Th-Cd compound ThCd$_{3}$ in P6$_{3}$/mmc, (0001)-oriented surface, film thickness 9.8 Å
functional: r²SCAN+SOC
remark: doubtful: it includes the strain energy of another functional's geometry
surface energy: 0.99 J/m2

hafnium zirconium nitride Hf$_{5}$ZrN$_{6}$ in P$\bar{6}$m2
functional: GGA-PBE
density of states within about 0.4 eV of the Fermi level: 0.249 states/eV per atom

CaF2 in Fm-3m, (111) surface, 15.7 Å film
functional: HSE06@PBE
calculated band gap: 8.79 eV
experiment: bulk CaF2 (Fm-3m): band gap = 12.1 eV (bulk)

HfNbSnS6 in P3m1, Ti substituting for Hf, 1 in 4
functional: MACE-MPA-0 (machine-learned potential)
remark: doubtful: it includes the strain energy of another functional's geometry
substitution energy: 0.94 eV

Cu4OSe in P-43m
functional: GGA-PBEsol
highest zone-centre vibration of the computed cell: 604.4 cm⁻¹

LiNO2 in Imm2, (110) surface, 13.9 Å film
functional: revTPSS
remark: doubtful: it includes the strain energy of another functional's geometry
surface energy: 0.07 J/m2

ordered InAl$_{0.5}$Ga$_{0.5}$O$_{3}$ in R3
functional: SevenNet-0 (machine-learned potential)
bulk modulus: 176 GPa

zirconium platinum germanide ZrPtGe$_{2}$ in Pmn2$_{1}$, neutral platinum antisite on the germanium site (9-fold site), 32-atom supercell
functional: GGA-PBEsol
mean outward shift of the defect site's first shell of neighbours: -0.024 Å
largest shift of a host atom: 0.265 Å

ZrGe in Pnma, (100) surface, 7.0 Å film
functional: LDA
density of states within about 0.2 eV of the Fermi level: 0.532 states/eV per atom

titanium niobium boride TiNbB$_{2}$ in Amm2
functional: GGA-PBE
calculated band gap: 0.00 eV

zirconium aluminum carbide Zr$_{5}$Al$_{2}$C$_{3}$ in R$\bar{3}$m
functional: PET-OMAD-S (machine-learned potential)
bulk modulus: 124 GPa

hexagonal AsRb$_{3}$ (0001) surface, film thickness 21.8 Å
functional: r²SCAN
ionization potential: 1.90 eV

Pb$_{3}$S$_{2}$Se in P$\bar{3}$m1
functional: GGA-PBEsol
formation energy: -0.55 eV/atom

Sn3PbSe2S2 in P4/mmm
functional: vdW-DF2
remark: doubtful: the cell and its end members may not have kept one structure
energy of mixing from Sn3PbSe4 and Sn3PbS4 in the Pm-3m structure: 15.39 meV/atom

Cd2ZnS2Se in Imm2, (100) surface, 6.1 Å film
functional: GGA-PBEsol
ionization potential: 5.83 eV

wurtzite ZnS in P63mc, (10-10) surface, 10.0 Å film
functional: PET-OMat-S (machine-learned potential)
surface energy: 0.38 J/m2

HfSn2S6 in C2/m, sheet, 2 layers
functional: PBE+D3(BJ)
hole mass (harmonic mean over directions): 0.389 m_e

Ni in Fm-3m, (001) surface, 5.2 Å film
functional: revPBE
work function: 4.77 eV
experiment: work function = 5.22 eV ((001) face)

BaSrF2ClI in Pm
functional: r²SCAN+rVV10
calculated widest gap near the Fermi level: 4.842 eV
calculated gap between filled and empty levels: 4.842 eV

paratellurite (O$_{2}$Te), (100)-oriented surface, film thickness 9.6 Å
functional: HSE06
calculated smallest direct gap: 3.935 eV
experiment: bulk O2Te (alpha-O2Te (paratellurite), P41212): smallest direct gap = 3.79 eV (powder, diffuse reflectance spectroscopy)

GaAlS3 in Cm
functional: r²SCAN
remark: doubtful: it includes the strain energy of another functional's geometry
formation energy: -0.96 eV/atom

gallium arsenide GaAs, (110)-oriented surface, film thickness 16.3 Å
functional: GGA-PBE
calculated band gap: 0.71 eV
experiment: bulk GaAs (cubic, F-43m): band gap = 1.35 eV

titanium oxide TiO$_{2}$, thin film exposing the (001) face, thickness ≈ 9 Å, S substituted for the outermost O
functional: HSE06
ionization potential: 7.95 eV

FeB-type YNi in Pnma, (010) surface, 6.1 Å film
functional: GGA-PBEsol
density of states within about 0.2 eV of the Fermi level: 0.671 states/eV per atom

V2RuIrO8 in P2/m
functional: BLYP
remark: doubtful: it includes the strain energy of another functional's geometry
formation energy: -1.73 eV/atom

MgLaTl in P-62m
functional: PET-OMat-S (machine-learned potential)
volume: 28.9 Å³/atom
experiment: volume = 28.07 Å³/atom (diffraction)

WMoTe4 in P-6m2, neutral Mo-on-Te antisite (next to 3 W), 24-atom cell, from the pure elements
functional: r²SCAN+rVV10
remark: doubtful: it includes the strain energy of another functional's geometry
formation energy: 4.19 eV

ordered AlP$_{0.5}$Sb$_{0.5}$ (11$\bar{2}$0) surface in R3m, film thickness 10.3 Å
functional: GGA-PBEsol
surface energy: 0.62 J/m2

indium scandium oxide InScO$_{3}$ in R32, neutral scandium antisite on the indium site, 40-atom simulation cell, with respect to the elemental phases
functional: MACE-MPA-0+D3(BJ) (machine-learned potential)
formation energy: -4.95 eV

magnesium zinc selenide MgZn$_{2}$Se$_{3}$ in Imm2, (010)-oriented surface, film thickness 12.2 Å
functional: GGA-PBEsol
surface energy: 0.41 J/m2

HfPtSe$_{2}$Te$_{2}$ in Pm, two-dimensional structure, 2 layers thick
functional: LDA
density of states within about 0.2 eV of the Fermi level: 0.256 states/eV per atom

lanthanum boride LaB$_{6}$ in Pm$\bar{3}$m
functional: r²SCAN
remark: doubtful: it includes the strain energy of another functional's geometry
formation energy: -0.62 eV/atom
experiment: formation enthalpy = -400.4 kJ/mol (298 K, solution calorimetry in Pt)